First-principles data

At the LDA level, hexagonal HgO shows a mean atomic volume of 15 Å³/atom. In the lab, HgO (Imm2) shows a volume of 16.13 Å³/atom (diffraction).

According to PET-OMat-S (machine-learned potential), LaFe3Pb2 in P6/mmm, no. 191 (at 3 gigapascals) has a mean atomic volume of 20 Å³/atom.

According to PBEsol, GeSi9C2 in Cm, no. 8 (biaxially strained by -1.5% in the (010) plane) has a mean atomic volume of 16 Å³/atom.

At the PBE level, BaSrPt2As2 in P-3m1, no. 164 shows a mean atomic volume of 26 Å³/atom.

According to PBEsol, Mg2ScTa in Pmm2, no. 25 (biaxially strained by -2% in the (001) plane) has a mean atomic volume of 20 Å³/atom.

At the PET-MAD-S 1.6 (machine-learned potential) level, MgSiPAs in R3m, no. 160 shows a mean atomic volume of 23 Å³/atom.

At the PBE+D3(BJ) level, Nb2WMoS8 in Pmm2, no. 25 (biaxially strained by -1% in the (010) plane) shows a mean atomic volume of 18 Å³/atom.

At the AM05 level, SrNbO2Se in P4/mmm, no. 123 (at 10 gigapascals) shows a mean atomic volume of 16 Å³/atom.

According to PBEsol, V2MoS6 in P42/mnm, no. 136 has a mean atomic volume of 17 Å³/atom.

According to optB88-vdW, 1T-PtSe2 in P-3m1, no. 164 (remark: doubtful: it relaxed to a cell whose proportions differ from the given one's by over 8%) has a mean atomic volume of 22 Å³/atom. Experiment gives it a volume of 20.18 Å³/atom (diffraction).

At the MACE-MPA-0 (machine-learned potential) level, Ta2O5 in Cm, no. 8 shows a mean atomic volume of 13 Å³/atom. When Ta2O5 (Pmmm) is measured, the volume is 12.73 Å³/atom (diffraction).

At the r²SCAN+rVV10 level, Ti3TaSi4 in Pmmm, no. 47 shows a mean atomic volume of 15 Å³/atom.